Calculated properties

According to rVV10, a zinc substitutional on yttrium in YGa3N4 (#215) (site fraction 1/4) (remark: doubtful: it includes the strain energy of another functional's geometry) has a ΔE_sub of 3.4 eV. According to r²SCAN, the (11-20) surface of Ni2PtSi6 (#164) (3.9 Å thick) has a density of states N(E) averaged over approximately EF ± 0.2 eV of 0.335 states/eV per atom. At the PBEsol level, an oxygen substitutional on nitrogen (site 2 of 5) in Zr8C3N5 (#8) (O doping level: 10%) shows a lattice parameter a of 10.80 Å, a b-axis length of 3.252 Å, a cell length c of 11.26 Å, an avg. dopant–NN distance (6 neighbors) of 2.364 Å and a per-atom volume change ΔV/V0 of 0.091 %. According to PBE0@PBE, the (110) surface of SnSi3 (#12) (H-capped slab of thickness 11.6 Å) has an electron affinity of 3.1 eV. At the LDA level, MoNbSe3S (#156) shows a density of states N(E) averaged over approximately EF ± 0.4 eV of 0.406 states/eV per atom. According to r²SCAN, a two-dimensional structure of AlInSe2 has an enthalpy of formation of -0.7 eV/atom. According to PET-MAD-S 1.6 (machine-learned potential), HfPbNP (#160) (remark: doubtful: it includes the strain energy of another functional's geometry) has an enthalpy of formation of -0.7 eV/atom. According to r²SCAN, Zn3Cd2MgO6 (#8) (remark: doubtful: it includes the strain energy of another functional's geometry) has an enthalpy of formation of -1.7 eV/atom. At the r²SCAN level, the (100) surface of SrSnP (P4/nmm) (4.3 Å film) shows an E_vac − EF of 3.4 eV. At the HSE06+D3(BJ) level, a sheet of Sn2GeSe6 shows a valence band maximum below the vacuum level of 6.4 eV. According to PBE, the (11-20) surface of Ga2CO (#156) (6.7 Å thick) (remark: doubtful) has an E_vac − EF of 5.2 eV. At the WC level, a two-dimensional structure of 2H-tantalum disulfide (1-layer-thick film) shows an E_vac − EF of 6.0 eV. In experiments on TaS2 (P63/mmc), the work function is 5.6 eV.